## AsW (I4<sub>1</sub>md)
r2SCAN results
density of states within about 0.2 eV of the Fermi energy: 0.589 states/eV per atom
avg. Fermi velocity v<sub>F</sub>: 4.296 10⁵ m/s

## O<sub>10</sub>Ta<sub>3</sub>V (Pm)
WC results
hole effective mass (harmonic mean over directions): 2.281 m_e

## Ge<sub>4</sub>SeSnTe<sub>4</sub> (R3m), [0001] axis strained uniaxially by -0.75%
PBE results
theoretical electronic band gap: 0.44 eV

## NbSiBi (P4/nmm)
PBEsol results
atomic volume: 19.1 Å³/atom

## S<sub>5</sub>SbTa (I4mm)
PBEsol results
remark: doubtful
atomic volume: 32.7 Å³/atom

## theta-alumina
PBE results
unit cell dimension a: 11.91 Å
unit-cell edge length b: 2.936 Å
cell length c: 5.662 Å
calculated density: 3.526 g/cm³
average nearest-neighbor distance: 1.800 Å
angle between the a and c axes of the conventional cell: 104.0 deg
observed: a = 11.854, b = 2.904, c = 5.622 Å (neutron powder diffraction, on the paper's own axes), density 3600 kg/m³ (θ, approximate value)

## AgNaSe (P4/nmm), +1.5% equibiaxial strain in (001), other strain components zero
PBE+D3(BJ) results
remark: doubtful: the gap is so narrow that the bands may be crossed or inverted
theoretical E<sub>g</sub> (direct): 0.078 eV

## AgAl (P-6m2)
PBE results
lowest q = 0 optical phonon frequency ν<sub>opt</sub> (minus sign if imaginary): 125.9 cm-1

## As<sub>2</sub>Li<sub>5</sub>MoN (P4/mmm)
PBEsol results
theoretical electronic band gap: 0.00 eV

## AlO<sub>3</sub>V (R32), under uniaxial strain of +3% in the [11-20] direction, other dimensions fixed
MACE-MPA-0 (machine-learned potential) results
strain energy: 8.479 meV per atom
axial stress under uniaxial loading (tensile positive): 9.008 GPa

## rock-salt tin telluride
AM05 results
formation energy: -0.30 eV/atom
observed: formation enthalpy -60.67 kJ/mol

## cubic barium zirconate, biaxial ε<sub>∥</sub> = +2.4%, (110) plane
PBE results
strain energy: 15.03 meV per atom
average in-plane normal stress (+ tensile, − compressive): 6.500 GPa

## AgHfMgTl (F-43m)
PBEsol results
N(E<sub>F</sub>): 0.333 states/eV per atom
avg. Fermi velocity v<sub>F</sub>: 5.564 10⁵ m/s

## Br<sub>2</sub>HNaZn (Pmmm), 5 GPa
PBEsol results
unit cell dimension a: 3.404 Å
unit-cell edge length b: 3.591 Å
cell length c: 7.162 Å
calculated density: 4.727 g/cm³
average nearest-neighbor distance: 2.326 Å
shortest bond length from Na to its first coordination sphere: 2.987 Å

## CrLa<sub>2</sub>O<sub>4</sub> (I4/mmm)
PBEsol results
atomic volume: 13.0 Å³/atom

## tetragonal strontium titanate, -3% equibiaxial strain in (001), other strain components zero
AM05+U results
strain energy: 29.62 meV per atom
average in-plane normal stress (+ tensile, − compressive): -13.63 GPa

## MoSe<sub>8</sub>TiZr<sub>2</sub> (P2/m), [010] axis strained uniaxially by -3%
PBE+D3(BJ) results
remark: doubtful: the average over energy may be far from the value at the Fermi level itself, and can even change the other way
density of states within about 0.4 eV of the Fermi energy: 0.462 states/eV per atom

## Cl<sub>6</sub>Cs<sub>2</sub>CuSc (P-3m1), biaxial ε<sub>∥</sub> = -1.5%, (11-20) plane
B3LYP results
theoretical E<sub>g</sub> (direct): 3.799 eV

## Ga2AlBN4 (Cm), at 6 GPa
vdW-DF-cx results
electron effective mass: 0.29 m_e

## cadmium fluoride (P4<sub>2</sub>/mnm), biaxial ε<sub>∥</sub> = +2.4%, (001) plane
PBEsol results
atomic volume: 15.7 Å³/atom
observed: unstrained CdF2 (Fm-3m): volume 13.03 Å³/atom (diffraction)

## Cl<sub>4</sub>PbSn, 2D sheet, ε = +4% along the shortest lattice translation, zero transverse strain
HSE06@PBE results
theoretical E<sub>g</sub> (direct): 3.833 eV

## CoLi<sub>4</sub>Tl (Fmmm)
PBE results
unit cell dimension a: 4.536 Å
unit-cell edge length b: 8.691 Å
cell length c: 20.73 Å

## TiSnS3Se (P3m1), +0.8% biaxial strain in the (0001) plane
LDA results
theoretical electronic band gap: 0.00 eV

## Ag<sub>2</sub>CuSn (P2<sub>1</sub>/m), biaxial ε<sub>∥</sub> = -0.75%, (010) plane
r2SCAN results
unit cell dimension a: 4.873 Å
unit-cell edge length b: 4.603 Å
cell length c: 6.138 Å
calculated density: 9.599 g/cm³
average nearest-neighbor distance: 2.748 Å
shortest bond length from Sn to its first coordination sphere: 2.691 Å